| Formula | Space group | Case | lab value | Functional | Remark | Result |
|---|---|---|---|---|---|---|
| BiSnSbTe4 | R3m, #160 | two-dimensional crystal, 1 layer | - | DFT-PBE | doubtful | electron affinity 4.3 eV |
| CeFeNiSi | Cmcm | - | - | DFT-PBE | - | volume 16 Å³/atom |
| C15b SnCu4Mg | - | neutral Sn vacancy defect, 24-atom cell, from the pure elements | - | AM05 | doubtful: it includes the strain energy of another functional's geometry | formation energy 2.8 eV |
| AlScSb2 | R3m, #160 | - | - | PET-OMAD-S (machine-learned potential) | - | lowest optical phonon at the zone centre (negative if imaginary) 29.71 cm⁻¹ |
| GaInN2 | P3m1, #156 | neutral N vacancy defect (next to 3 Ga and 1 In), 36-atom cell, from the pure elements | - | PET-OMat-S (machine-learned potential) | - | formation energy 2.0 eV |
| ZrHf2S2Se4 | P3m1, #156 | substitutional Sb on the Se site (site 3 of 4), 1 in 16 | - | LAK | doubtful: it includes the strain energy of another functional's geometry | substitution energy 3.1 eV |
| SnSiGe2 | R3m, #160 | - | - | PET-OMat-S (machine-learned potential) | - | volume 26 Å³/atom |
| clausthalite (PbSe) | - | (001)-oriented surface, 18.3 Å film | PbSe (Fm-3m): electron affinity = 4.2 eV | DFT-PBE | - | electron affinity 3.5 eV |
| InSc3YN5(010) surface | Imm2, #44 | 6.9 Å film | - | DFT-r2SCAN | - | calculated smallest direct gap 1.236 eV |
| Ga2TiHfAs2 | C2, #5 | - | - | DFT-r2SCAN | - | density of states within about 0.4 eV of the Fermi level 0.301 states/eV per atom |
| Ga2Al3AsSb4 | Cm | neutral Al vacancy (site 1 of 3), 30-atom cell, from the pure elements | - | SevenNet-l3i5 (machine-learned potential) | - | formation energy 1.3 eV |
| NaKTe(001) surface | Pnma, #62 | 13.9 Å film | - | DFT-PBEsol | - | electron affinity 1.7 eV |
| NiCoB2(010) surface | Pmc2_1, #26 | 7.8 Å film | - | DFT (LDA) | doubtful: it includes the strain energy of another functional's geometry | surface energy 3.0 J/m2 |
| AlIn2ScO6 | R3, #146 | substitutional Pb on the Sc site, 1 in 4 | - | DFT-PBE | doubtful: it includes the strain energy of another functional's geometry | substitution energy 7.4 eV |
| InAl5N6 | P31m, #157 | - | - | HSE06+D3(BJ) | - | calculated band gap 4.4 eV |
| CsCl-type CsH | Pm-3m, #221 | - | CsH (Fm-3m): volume = 32.40 Å³/atom (diffraction) | PET-OMat-S (machine-learned potential) | - | volume 29 Å³/atom |
| YP(001) surface | Fm-3m, #225 | 11.2 Å film | - | rev-vdW-DF2 | doubtful: it includes the strain energy of another functional's geometry | surface energy 1.0 J/m2 |
| eta2-CuAl(100) surface | - | 4.0 Å film | - | DFT-PBE | - | mean distance to the nearest neighbour 2.442 Å; distance between the film's outermost nuclei 2.648 Å; shortest distance between two atoms 2.434 Å |
| Cu3InO2 | P2, #3 | - | - | DFT-PBEsol | doubtful | formation energy -0.4 eV/atom |
| As2O3 | P21/c | - | As2O3 (Fd-3m): volume = 16.98 Å³/atom (diffraction) | PBE+D3(BJ) | - | volume 16 Å³/atom |
| CuAu2(0001) surface | P-3m1, #164 | 6.6 Å film | - | WC | - | work function 4.9 eV |
| willemite-II Si3N4 | I-43d | Ge substituting for Si, 1 in 12 | - | DFT-r2SCAN | - | lattice constant a 6.472 Å; mean distance from the doped site to its 4 nearest neighbours 1.841 Å; change in volume per atom 1.426 % |
| Bi2Sb2TeSe5 | Pm, #6 | - | - | PET-OMAD-S+D3(BJ) (machine-learned potential) | - | formation energy -0.3 eV/atom |
| Al2B2AsP2Sb | P1, #1 | - | - | HSE06+D3(BJ) | - | calculated band gap 0.0 eV |
| Mn3MgF8 | Immm, #71 | neutral O interstitial, 24-atom cell | - | HSEsol | doubtful | calculated widest gap near the Fermi level 1.918 eV |
| SiGe | Cm | In substituting for Si (site 4 of 5), 1 in 15 | - | DFT-PBEsol | - | lattice constant a 6.862 Å; lattice constant b 3.965 Å; lattice constant c 16.22 Å; mean distance from the doped site to its 4 nearest neighbours 2.546 Å; change in volume per atom 1.799 % |
| LaSb | - | film with its surfaces parallel to the (001) planes, about 13 Å thick, with Lu for the outermost La | - | DFT-PBE | - | work function 4.4 eV |
| α′-InAg3 | - | - | - | BLYP | - | mean Fermi velocity 11.86 10⁵ m/s |
| Ta2LiNaO6 | R3, #146 | neutral Li vacancy defect, 40-atom cell | - | DFT-PBE | - | net spin moment of the cell 0.990 μB; largest spin moment on one atom 0.081 μB |
| cristobalite-type GeO2(001) surface | P4_12_12, #92 | 9.1 Å film | - | HSE06@PBE | - | ionization potential 9.5 eV |
| Rb2PdTe2 | Immm | (100) surface, 4.0 Å film | - | DFT (LDA) | - | work function 3.7 eV |
| Bi2Sb2SeS3Te2 | Pm, #6 | - | - | PBE+D3(BJ) | - | electron effective mass 0.15 m_e |